Calculated properties

Q: What does r²SCAN+rVV10 give for cubic HgAl2S4 (space group Fd-3m)?
A: The volume is 19.4 A^3/atom.
Experimentally, HgAl2S4 (I-4) has a volume of 22.07 Å³/atom (diffraction).

Q: What does DFT (PBE) give for antiperovskite Fe3RhN?
A: The formation energy is -0.07 eV/atom.